First-principles data

1. CuPd2In2 (P-3m1, no. 164): r2SCAN mass per unit volume 9.231 g cm⁻³, avg. NN distance r_NN 2.686 angstrom, lattice parameter a 4.368 angstrom, c-axis lattice parameter 5.509 angstrom, average Pd-site bond length (11 nearest neighbors) 2.798 angstrom
2. R-phase NiTi (P-3, no. 147): EAM (force field) (remark: doubtful) mean atomic volume 14 Å3/atom [expt.: volume 13.66 Å³/atom (diffraction)]
3. Na2AgPd3Al4 (P-4m2): PBEsol mean atomic volume 19 Å3/atom
4. AgInSeTe (R3m, no. 160), +2.4% biaxial strain in the (0001) plane, other dimensions held: r2SCAN average DOS within approximately ±0.2 eV of the Fermi level 0.259 states/eV per atom, strain energy E_s 11.42 meV/atom, mean in-plane stress (negative in compression) 2.360 GPa
5. LaNi (Cmcm, no. 63): PBEsol E_form -0.3 eV atom⁻¹ [expt.: formation enthalpy -49.6 kJ/mol (298 K, high temperature calorimetry)]
6. Ba2SrTi3O9 (Cm, no. 8): SCAN theoretical lowest direct bandgap 2.741 eV
7. Cu2NiMoO6 (R3, no. 146): SevenNet-0 (machine-learned potential) lowest zone-centre optic mode frequency (negative when imaginary) 67.23 cm-1
8. C8H20Cl4Se2Sn (P21/c, no. 14), at 1 GPa: HSE06+D3(BJ) average electron effective mass 1.79 m₀
9. Y4Hf3Ti3O18 (Cm): LDA theoretical band gap 2.4 eV
10. MgNbFe2 (Fm-3m, no. 225): r2SCAN average DOS within approximately ±0.2 eV of the Fermi level 1.214 states/eV per atom, Fermi velocity averaged over the Fermi surface 2.004 10⁵ m/s, spin polarisation near the Fermi level -41.99 %, largest single-site spin moment (m_max) 2.899 μB
11. eta-AuSn4 (Ccce, no. 68): r2SCAN (remark: doubtful: the k-mesh, or the interpolation on it, may be too coarse) average DOS within approximately ±0.2 eV of the Fermi level 0.400 states/eV per atom
12. Pt4Ni4Ga (I4/mmm, no. 139): r2SCAN theoretical band gap 0.0 eV
13. Rb3ClBr2 (P-3m1, no. 164): TPSS average electron effective mass 0.41 m₀
14. Pb4CdS5 (I4): LAK mean atomic volume 27 Å3/atom
15. BaCaMnO4 (I4mm, no. 107): r²SCAN+rVV10 magnetic moment per atom 0.0 Bohr magnetons per atom
16. MgZn3Hg2S6 (P1, no. 1): r2SCAN mean atomic volume 22 Å3/atom